DFT results

cubic MnFe2Si (Fm-3m, no. 225), +3% biaxial strain in the (001) plane by MS-B86bl → magnetic moment per atom 0.8 μB/atom; vs lab value: unstrained MnFe2Si (Fm-3m): saturation moment per atom 0.625 μB (isothermal magnetization at 100 K)
MnVSe3 (P21/m), +2.25% biaxial strain in the (001) plane, other dimensions held by r2SCAN+rVV10 → magnetic moment per atom 0.0 μB/atom
L10 NiPt (P4/mmm, no. 123) by r2SCAN+rVV10 → magnetic moment per atom 0.6 μB/atom; vs lab value: NiPt (disordered, Fm-3m): saturation moment per atom 0.25 μB (disordered, vibrating sample magnetometer)
tetragonal TaMn2Ga (P4/mmm, no. 123) by DFT (r2SCAN) → magnetic moment per atom 0.8 μB/atom
monoclinic Mn5B2 (C2/c, no. 15), +3% uniaxial strain along [010], other dimensions held by DFT (r2SCAN) → magnetic moment per atom 2.2 μB/atom
NaErO2 (I41/amd) by DFT (r2SCAN) → magnetic moment per atom 0.8 μB/atom
Pt5NiAs (P4/mmm) by SOGGA11 → magnetic moment per atom 0.0 μB/atom
rhombohedral LiNdSe2 (R-3m, no. 166) by MS1 → magnetic moment per atom 0.8 μB/atom
CaNiF5 (Immm) by CAM-B3LYP → magnetic moment per atom 0.0 μB/atom
cubic Na2LiVH6 (Fm-3m, no. 225) by r2SCAN+SOC → magnetic moment per atom 0.2 μB/atom
rhombohedral MnRu2Li (R-3m, no. 166), at 12 GPa by DFT (r2SCAN) → magnetic moment per atom 0.0 μB/atom
orthorhombic Rh3Co2 (Cmmm, no. 65) by DFT (r2SCAN) → magnetic moment per atom 1.3 μB/atom
trigonal Co2Pt (P-3m1, no. 164) by rMS-RPBEl → magnetic moment per atom 1.3 μB/atom
rhombohedral CrV2MoO6 (R3, no. 146), -2.4% biaxial strain in the (0001) plane by MS0 (remark: doubtful) → magnetic moment per atom 0.0 μB/atom
rhombohedral CoIn2PbO6 (R3, no. 146) by hybrid DFT (HSE06) → magnetic moment per atom 0.3 μB/atom
monoclinic FeNb2S6 (Cc, no. 9) by r2SCAN+rVV10 → magnetic moment per atom 0.1 μB/atom